Compound & Space group & Case & Method & Result & lab value \\
\hline
RbBeSbF6 & P21 & gap: HSE06 & the Bethe-Salpeter equation (on r2SCAN's bands, from HSE06's gap) & optical gap (first bright exciton, based on the HSE06 fundamental gap) 4.77 eV & - \\
LaOBr (lanthanum oxide bromide) & P4/nmm & - & vdW-DF3-opt2 & density ρ 6.17 g/cm3; E_hull (compound itself excluded from the hull) -172 meV/atom & density 6.11 g/cm³ (PbFCl type, X-ray density from lattice constants, X-ray diffraction) \\
NiGa2Se4 & P1 & - & DFT-r2SCAN & formation enthalpy -0.6 eV/atom & - \\
SrNiPt2Si2 & Cmmm & - & DFT-r2SCAN & total magnetic moment per atom 0.0 μB/atom & - \\
ZnNi4GeO8 & F-43m & - & r2SCAN+U & total magnetic moment per atom 0.4 μB/atom & - \\
La3Ir9Ge4Si2 & P-62m & - & DFT-r2SCAN & V/N 17 Å³/atom & - \\
NbMn2Co4Al & P4/mmm & - & DFT-r2SCAN & highest magnetic moment on any atom 3.39 Bohr magnetons; saturation magnetization 1.19 T; magnitude of the spin polarization at the Fermi level 63 %; E(lowest non-FM order) − E(FM) 123.2 meV per magnetic atom & - \\
MnBr2 (manganese dibromide) & P-3m1 & - & r2SCAN+rVV10 & computed minimum direct band gap 3.06 eV & MnBr2 (P-3m1): band gap 5.1 eV (film, 2 layers, 1.7 K, scanning tunnelling spectroscopy) \\
cubic perovskite rubidium trifluorozincate & - & - & DFT-PBE & formation enthalpy -2.5 eV/atom & - \\
CsV2HS2 & Cmcm & - & r2SCAN+rVV10 & highest magnetic moment on any atom 1.71 Bohr magnetons; saturation magnetization 0.00 T; E(lowest non-FM order) − E(FM) -136 meV per magnetic atom & - \\
LuCoB4 & Cmmm & - & DFT-r2SCAN & modulus of rigidity 188 GPa; Young's modulus of elasticity 441 GPa & - \\
Ca3InGeI5 & P3m1 & compare: mixture & BEEF-vdW & DFT formation energy E_form (BEEF-vdW) -1.278 eV/atom; BEEF-vdW ensemble spread in E_form 0.097 eV/atom; ensemble uncertainty of the reaction energy for formation from the competing phases 11 meV/atom; ensemble probability of stability against decomposition into its competing phases 0.0 % & - \\
Ti3CN & Imm2 & - & DFT-r2SCAN & total magnetic moment per atom 0.0 μB/atom & - \\
ThUC3 & I213 & - & DFT-PBE & V/N 14 Å³/atom & - \\
NiPdGe2 & Pmc21 & - & DFT-r2SCAN & V/N 15 Å³/atom & - \\
NaCoO2 (sodium cobalt oxide) & Fd-3m & - & DFT-HSE06 & computed minimum direct band gap 4.23 eV & - \\
Mn3TiO6 & R3 & - & DFT-PBE & V/N 10 Å³/atom & - \\
BaTiO3 (barium titanium oxide) & Cmc21 & - & DFT-r2SCAN & density ρ 5.95 g/cm3; cohesive energy (E_coh) 6.46 eV/atom & BaTiO3 (P4mm): density 6.02 g/cm³ (300 K) \\
LuTaO4 (lutetium orthotantalate) & P21/c & - & DFT-r2SCAN & density ρ 10.17 g/cm3; E_hull (compound itself excluded from the hull) 62 meV/atom; cohesive energy (E_coh) 7.40 eV/atom & LuTaO4 (phase not stated): density 9.75 g/cm³ \\
CaRu4Ge4Sb2 & I-42m & ISPIN = 1 & DFT-r2SCAN & computed minimum direct band gap 0.59 eV & - \\
CoAl2 & Fd-3m & - & DFT-r2SCAN & total magnetic moment per atom 0.0 μB/atom & - \\
Sr3Cr2Ir2O12 & Pn-3m & - & DFT-r2SCAN & density ρ 6.85 g/cm3; E_hull (compound itself excluded from the hull) 152 meV/atom; cohesive energy (E_coh) 5.22 eV/atom & - \\
PbNiCo3O8 & C2/m & - & r2SCAN+U & density ρ 6.36 g/cm3; E_hull (compound itself excluded from the hull) 78 meV/atom & - \\
Li2BaPt2 & P-3m1 & - & DFT-PBE & V/N 24 Å³/atom & - \\